{"compound": "Cs₂SrH₄", "space_group": "I4/mmm", "method": "DFT-PBEsol", "lowest optical phonon at the zone centre (negative if imaginary) [cm⁻¹]": 42.25, "mean electronic relative permittivity": 3.308, "long-wavelength refractive index (mean over directions)": 1.819, "birefringence (extraordinary less ordinary index)": 0.004}
{"compound": "MgCd₅Te₆", "space_group": "Pm", "method": "DFT-PBEsol", "volume [Å³ per atom]": 34.0}
{"compound": "Ag2ZnGeS4", "space_group": "I-42m", "method": "r2SCAN+D3(BJ)-ATM", "volume [Å³ per atom]": 21.2}
{"compound": "Ba₂Cd₂Au₄ZnCu", "space_group": "C222", "method": "DFT (LDA)", "remark": "doubtful: it includes the strain energy of another functional's geometry", "formation energy [eV per atom]": -0.38}
{"compound": "Mg2NiAg", "space_group": "Fm-3m", "method": "SCAN", "volume [Å³ per atom]": 15.4}
{"compound": "Pt₆Zn₂N", "space_group": "P4/mmm", "system": "lattice fixed to that of Ni₆Zn₂N", "method": "SG4", "density of states within about 0.2 eV of the Fermi level [states/eV per atom]": 0.330}
{"compound": "ordered Rb₀.₇₅K₀.₂₅I", "space_group": "Cmmm", "system": "under biaxial strain of -1% in the (001) plane", "method": "MACE-MPA-0 (machine-learned potential)", "energy relative to the unstrained cell [meV/atom]": 0.519, "mean in-plane stress, positive in tension [GPa]": -0.167}
{"compound": "gamma-TaNO", "experiment": "volume = 13.51 Å³/atom (diffraction)", "method": "SevenNet-0+D3(BJ) (machine-learned potential)", "volume [Å³ per atom]": 13.6}
{"compound": "KLiZnTe₂", "space_group": "I4̄m2", "method": "SOGGA", "volume [Å³ per atom]": 27.2}
{"compound": "ordered Ga₀.₇₅Al₀.₂₅Sb", "space_group": "P4̄m2", "method": "PET-OMat-S (machine-learned potential)", "mean lattice thermal conductivity at 300 K [W/(m K)]": 25.04, "lattice thermal conductivity across the c axis at 300 K [W/(m K)]": 26.82, "lattice thermal conductivity along the c axis at 300 K [W/(m K)]": 21.48, "mean lattice thermal conductivity at 300 K with a single isotope of each element [W/(m K)]": 25.46}
{"compound": "In₂NiCu", "space_group": "P4/mmm", "system": "lattice fixed to that of Mg₂NiCu", "method": "DFT (LDA)", "density of states within about 0.2 eV of the Fermi level [states/eV per atom]": 0.236, "mean Fermi velocity [10⁵ m/s]": 10.38}
{"compound": "α-B", "system": "under 10 GPa pressure", "experiment": "B (amorphous): smallest direct gap = 1.38 eV (film, from spectral dependence of imaginary permittivity, optical constants)", "method": "DFT-PBEsol", "theoretical smallest direct gap [eV]": 1.460}
{"compound": "PtMn", "space_group": "P4/mmm", "system": "under uniaxial strain of +1.6% in the [001] direction", "experiment": "unstrained PtMn (P4/mmm): ordered moment = 4.3 μB (powder, for Mn, 295 K, neutron diffraction)", "method": "rev-vdW-DF2+SOC", "remark": "doubtful: the run may have ended in a false, metastable or unconverged electronic or spin state", "density of states within about 0.4 eV of the Fermi level [states/eV per atom]": 0.614, "largest spin moment on one atom [μB]": 3.576}
{"compound": "Ag₂TaAsO₆", "space_group": "P1̄", "system": "lattice fixed to that of Ag₂VAsO₆", "method": "DFT-HSE06", "theoretical band gap [eV]": 3.24}
{"compound": "K₂Na₂TiTe₄", "space_group": "C222", "system": "under biaxial strain of +2% in the (100) plane", "method": "DFT-PBEsol", "volume [Å³ per atom]": 40.3}
{"compound": "NbRu₂Pt", "space_group": "P4/mmm", "system": "+2.25% [100]/[001] shear strain", "method": "DFT-PBEsol", "lowest optical phonon at the zone centre (negative if imaginary) [cm⁻¹]": 130.6}
{"compound": "InGaNBi", "space_group": "P3m1", "method": "DFT-PBEsol", "remark": "doubtful", "mean Fermi velocity [10⁵ m/s]": 7.338}
{"compound": "Sr₂LaBiO₆", "space_group": "R3̄", "method": "AM05", "formation energy [eV per atom]": -2.39}
{"compound": "Sb₃AsNb₄O₁₆", "space_group": "P1", "method": "MACE-MPA-0 (machine-learned potential)", "bulk modulus [GPa]": 48}
{"compound": "layered hexagonal MgMoN₂", "system": "+6.75% [0001]/[112̄0] shear strain", "method": "DFT (LDA)", "mean electronic relative permittivity": 11.70, "long-wavelength refractive index (mean over directions)": 3.420}
{"compound": "CaSnSe₂", "space_group": "P4/mmm", "method": "DFT-PBEsol", "shear modulus (Hill average) [GPa]": 28.89, "Young's modulus (Hill average) [GPa]": 73.52, "highest zone-centre vibration of the computed cell [cm⁻¹]": 183.8, "Poisson's ratio (Hill average)": 0.272, "longitudinal speed of sound in a polycrystal [km/s]": 4.272, "transverse speed of sound in a polycrystal [km/s]": 2.389}
{"compound": "ZrNbNiSi₃", "space_group": "Amm2", "method": "PET-OMat-S (machine-learned potential)", "bulk modulus [GPa]": 136}
{"compound": "CsK₂Ac₃Te₆", "space_group": "C2/m", "method": "DFT-PBEsol", "longitudinal speed of sound in a polycrystal [km/s]": 2.796, "transverse speed of sound in a polycrystal [km/s]": 1.576, "elastic Debye temperature [K]": 150.4}
{"compound": "CdHgZn₂S₄", "space_group": "Cm", "method": "sX-LDA", "theoretical band gap [eV]": 1.72}
{"compound": "Sc₂TiO₅", "space_group": "Cmc2₁", "method": "DFT-PBEsol", "lowest optical phonon at the zone centre (negative if imaginary) [cm⁻¹]": 43.74}
{"compound": "K3TaSe3S", "space_group": "Cm", "method": "DFT-HSE06", "remark": "without LO-TO splitting", "highest zone-center phonon [cm⁻¹]": 434}
{"compound": "BaTiO₃", "space_group": "R3̄", "experiment": "BaTiO3 (tetragonal, P4mm): band gap = 3.3 eV", "method": "DFT-HSE06", "theoretical band gap [eV]": 5.25}
{"compound": "Hf₃Al₂B₄", "space_group": "R32", "system": "+1.6% uniaxial deformation along [11̄00], cell otherwise fixed", "method": "DFT-r2SCAN", "remark": "without LO-TO splitting", "highest zone-center phonon [cm⁻¹]": 724}
{"compound": "Hf₂SSe₂Te", "space_group": "P3m1", "method": "SCAN+rVV10", "volume [Å³ per atom]": 25.8}
{"compound": "Al₆N₅P", "space_group": "P31m", "method": "DFT-PBEsol", "remark": "without LO-TO splitting", "highest zone-center phonon [cm⁻¹]": 719}
{"compound": "BaRh₃B₂", "space_group": "P6/mmm", "method": "DFT-HSE06", "bulk modulus [GPa]": 193}
{"compound": "Ti₈Zn₃Pt", "space_group": "C2/m", "method": "PBEsol+DMFT", "theoretical band gap [eV]": 0.00}